Simulation summary

Compound	Symmetry	System	Theory	Remark	Result	measured
orthorhombic perovskite ScSmO₃	-	-	r²SCAN+rVV10	-	bulk modulus 182 GPa	-
tetragonal Mo₄Ta₃	I4/mmm	-	r2SCAN	-	bulk modulus 247 GPa	-
orthorhombic RhTi₃N	Cmcm	sulfur interstitial	r2SCAN	sensitive to the k-mesh	binding energy Eb of one inserted S atom -0.28 eV	-
Mg2O(SO4)	C2/m	(201) surface	r2SCAN	-	specific surface energy 0.62 J/m^2	-
chalcopyrite MgSiAs₂	-	-	HSE06+D3	-	V/N 22.4 Å^3/atom	-
triclinic Ga₁₅ScAg₁₆Se₂₄S₈(011) surface	P1	-	r2SCAN	perhaps lowered by a distortion	specific surface energy 0.52 J/m^2	-
TlBrF	Pm	-	HSE06+D3	-	net spin moment 0.00 μB per atom	-
hexagonal InSc₃N₂	P6₃/mmc	-	r2SCAN	-	bulk modulus 130 GPa	-
monoclinic Ta₁₁Li₆₀PO₆₀	C2/m	-	r2SCAN	-	V/N 9.6 Å^3/atom	-
triclinic Bi₄O₇(101) surface	P1̄	-	r2SCAN	may be polar	specific surface energy 0.59 J/m^2	-
tetragonal Y₄As₃Se	I4/mmm	-	r²SCAN+rVV10	-	modulus of rigidity (G) 59 GPa; Young's modulus of elasticity 144 GPa	-
rhombohedral NiBa	R3̄m	-	r²SCAN+rVV10	-	computed energy gap 0.00 eV	-
rhombohedral MoV₃O₆	R3	-	r2SCAN	-	ρ 5.57 g/cm3; energy above the convex hull of competing phases 35 meV/atom; atomisation energy per atom 6.10 eV per atom	-
triclinic Ca₃CuNi₄S₈O₃₂(011̄) surface	P1̄	-	r²SCAN+U	-	specific surface energy 0.53 J/m^2	-
trigonal Bi₄In₄AcSr	P3̄m1	-	r²SCAN+rVV10	-	enthalpy of formation -0.42 eV per atom	-
zircon-type ScAsO4	I41/amd	-	r²SCAN+rVV10	-	enthalpy of formation -2.53 eV per atom	-
Ho2Te5	Cmcm	-	rev-vdW-DF2	-	enthalpy of formation -1.03 eV per atom	-
tetragonal Mn₂PrGe₂(103) surface	I4/mmm	-	r2SCAN	-	electron work function 3.77 eV	-
Hf4GaC2	P63/mmc	-	r2SCAN	-	V/N 16.2 Å^3/atom	-
orthorhombic Ga₃O₃N	Imm2	-	HSE06	-	computed energy gap 2.38 eV	-
orthorhombic Cd₂MgSe₂S	Cmc2₁	-	r²SCAN+rVV10	-	smallest splitting between the lowest and next conduction bands near the conduction band minimum 1.22 eV; electron effective mass in the lightest direction 0.18 m_0; largest principal value of the conduction-band effective mass tensor 0.19 m_0; abs(Ec↑ − Ec↓) 0.00 eV; energy separation to the next conduction band at the CBM 1.31 eV; minimum splitting between the top two valence bands near the VBM 0.00 eV	-
zircon VGdO₄	-	-	r2SCAN	-	ρ 5.48 g/cm3; energy above the convex hull of competing phases -211 meV/atom; atomisation energy per atom 6.59 eV per atom	density = 5.48 g/cm³ (zircon, single crystal)
double perovskite MoFeSr₂O₆	I4/m	-	r²SCAN+U	-	net spin moment 0.40 μB per atom	saturation moment per atom = 0.36 μB (tetragonal double perovskite, reduced by Fe/Mo antisite defects)
AlB2-type TaB2	P6/mmm	-	r²SCAN+rVV10	-	modulus of rigidity (G) 214 GPa; Young's modulus of elasticity 526 GPa	shear modulus = 228 GPa (powder), Young's modulus = 551 GPa (powder)